Q: What does DFT (r2SCAN) give for Sr3Ni4Ge4 (space group Immm, no. 71)?
A: The shear modulus is 37.7 GPa, the Young's modulus is 97.8 GPa, the Poisson ratio is 0.30, the density is 6.02 g/cm³, the hydrostatic bulk modulus is 79.0 GPa and the universal anisotropy index is 0.11.

Task: estimate the DFT (r2SCAN) result for CaPtInSn (space group C2/m, no. 12).
Answer: shear modulus 38.7 GPa, Young's modulus 99.3 GPa, Poisson ratio 0.28, density 8.59 g/cm³, hydrostatic bulk modulus 75.5 GPa and universal anisotropy index 0.83

Q: What does r2SCAN+rVV10 give for GeVTe3 (space group P-1)?
A: The shear modulus is 17.2 GPa, the Young's modulus is 42.8 GPa, the Poisson ratio is 0.24, the density is 5.97 g/cm³, the hydrostatic bulk modulus is 22.1 GPa and the universal anisotropy index is 2.4.

Task: estimate the r2SCAN+rVV10 result for C5H6BiCl4N (space group Cc, no. 9).
Answer: shear modulus 4.2 GPa, Young's modulus 11.4 GPa, Poisson ratio 0.37, density 2.79 g/cm³, hydrostatic bulk modulus 13.4 GPa and universal anisotropy index 4.7

Task: estimate the DFT (r2SCAN) result for YIn2 (space group I41/amd, no. 141).
Answer: shear modulus 34.1 GPa, Young's modulus 85.9 GPa, Poisson ratio 0.26, density 6.94 g/cm³, hydrostatic bulk modulus 59.8 GPa and universal anisotropy index 0.37

Task: estimate the DFT (r2SCAN) result for VPt6Sb (space group P4/mmm).
Answer: shear modulus 58.5 GPa, Young's modulus 161 GPa, Poisson ratio 0.38, density 17.7 g/cm³, hydrostatic bulk modulus 218 GPa and universal anisotropy index 0.19

Q: What does DFT (r2SCAN) give for Y2TiIr4Si3 (space group P-4m2)?
A: The shear modulus is 66.3 GPa, the Young's modulus is 178 GPa, the Poisson ratio is 0.34, the density is 10.5 g/cm³, the hydrostatic bulk modulus is 186 GPa and the universal anisotropy index is 0.28.

Task: estimate the DFT (r2SCAN) result for Y3Rh5Si2 (space group P4/mbm, no. 127).
Answer: shear modulus 68.3 GPa, Young's modulus 177 GPa, Poisson ratio 0.29, density 7.98 g/cm³, hydrostatic bulk modulus 141 GPa and universal anisotropy index 0.05

Task: estimate the DFT (r2SCAN) result for Sc6CSb2 (space group Fm-3m, no. 225).
Answer: shear modulus 43.0 GPa, Young's modulus 110 GPa, Poisson ratio 0.28, density 4.76 g/cm³, hydrostatic bulk modulus 82.7 GPa and universal anisotropy index 1.1

Q: What does r2SCAN+rVV10 give for C4H12N2NiO6S2 (space group P21/c, no. 14)?
A: The shear modulus is 14.2 GPa, the Young's modulus is 35.5 GPa, the Poisson ratio is 0.25, the density is 2.19 g/cm³, the hydrostatic bulk modulus is 22.2 GPa and the universal anisotropy index is 1.2.

Task: estimate the DFT (r2SCAN) result for CuZnSe2 (space group R3m, no. 160).
Answer: shear modulus 22.1 GPa, Young's modulus 60.1 GPa, Poisson ratio 0.36, density 5.57 g/cm³, hydrostatic bulk modulus 69.6 GPa and universal anisotropy index 1.1

Task: estimate the DFT (r2SCAN) result for AgBiF4 (space group I41/amd, no. 141).
Answer: shear modulus 23.1 GPa, Young's modulus 63.4 GPa, Poisson ratio 0.37, density 7.18 g/cm³, hydrostatic bulk modulus 82.8 GPa and universal anisotropy index 0.21

Q: What does r2SCAN+U give for LaInMo2O8 (space group P-3m1)?
A: The shear modulus is 9.4 GPa, the Young's modulus is 25.5 GPa, the Poisson ratio is 0.36, the density is 3.87 g/cm³, the hydrostatic bulk modulus is 28.9 GPa and the universal anisotropy index is 0.98.

Task: estimate the r2SCAN+rVV10 result for Al2Si2O5(OH)4 (space group Cc, no. 9).
Answer: shear modulus 24.1 GPa, Young's modulus 62.3 GPa, Poisson ratio 0.29, density 2.67 g/cm³, hydrostatic bulk modulus 47.0 GPa and universal anisotropy index 17
Experimentally, it has a density of 2.65 g/cm³ (nacrite). Experimentally, Al2Si2O5(OH)4 (P1) has a bulk modulus of 66.39 GPa (powder, synchrotron X-ray diffraction in a diamond anvil cell to 3 GPa). Experimentally, Al2Si2O5(OH)4 (kaolinite, P1) has a shear modulus of 19.7 GPa, a Young's modulus of 51.97 GPa and a Poisson's ratio of 0.319.

Q: What does r2SCAN+rVV10 give for W7MoSe16 (space group P-6m2)?
A: The shear modulus is 37.6 GPa, the Young's modulus is 90.8 GPa, the Poisson ratio is 0.21, the density is 8.86 g/cm³, the hydrostatic bulk modulus is 38.9 GPa and the universal anisotropy index is 4.4.

Task: estimate the DFT (r2SCAN) result for Li3Sr2TaN4 (space group Pnnm, no. 58).
Answer: shear modulus 55.2 GPa, Young's modulus 138 GPa, Poisson ratio 0.25, density 5.29 g/cm³, hydrostatic bulk modulus 92.6 GPa and universal anisotropy index 0.13